Calculated properties

TiNbRu2 [P4/mmm, #123]
functional: PET-OMAD-S (machine-learned potential)
remark: without LO-TO splitting
highest-frequency Γ mode without LO–TO splitting: 253 1/cm

TiTeH2 [R-3m], on the lattice of HfTeH2
functional: rVV10
remark: without LO-TO splitting
highest-frequency Γ mode without LO–TO splitting: 1213 1/cm

Ta4WCr [P4/mmm, #123]
functional: HSE
remark: without LO-TO splitting
highest-frequency Γ mode without LO–TO splitting: 250 1/cm

vacancy-ordered double perovskite rubidium hexachlorostannate, under uniaxial strain of -2% in the [001] direction
functional: GGA-PBEsol
remark: without LO-TO splitting
highest-frequency Γ mode without LO–TO splitting: 305 1/cm
experimental value: unstrained Rb2SnCl6 (Fm-3m): highest zone-centre phonon 318.2 cm⁻¹ (single crystal, 295 K, Raman)

CGe2Si2 [Imm2, #44]
functional: GFN1-xTB (tight binding)
remark: without LO-TO splitting
highest-frequency Γ mode without LO–TO splitting: 517 1/cm

ordered Cd0.8Zn0.2S0.2Te0.8 [R3m, #160], -1% isotropic strain within the (11-20) plane
functional: r²SCAN
remark: without LO-TO splitting
highest-frequency Γ mode without LO–TO splitting: 274 1/cm

YCu2Si2 [I4/mmm]
functional: DFT-LDA
remark: without LO-TO splitting
highest-frequency Γ mode without LO–TO splitting: 466 1/cm

Ca2RhPt3 [R-3m, #166]
functional: optB88-vdW
remark: without LO-TO splitting
highest-frequency Γ mode without LO–TO splitting: 233 1/cm

LaHgAsO [P4/nmm, #129]
functional: optB88-vdW+U
remark: without LO-TO splitting
highest-frequency Γ mode without LO–TO splitting: 369 1/cm

SnCdS2 [P-3m1, #164]
functional: GGA-PBEsol
remark: without LO-TO splitting
highest-frequency Γ mode without LO–TO splitting: 237 1/cm

BAl4As4Sb [I-4m2, #119]
functional: HSE
remark: without LO-TO splitting
highest-frequency Γ mode without LO–TO splitting: 575 1/cm

CaPtLi2 [P4/mmm, #123]
functional: r²SCAN
remark: without LO-TO splitting
highest-frequency Γ mode without LO–TO splitting: 400 1/cm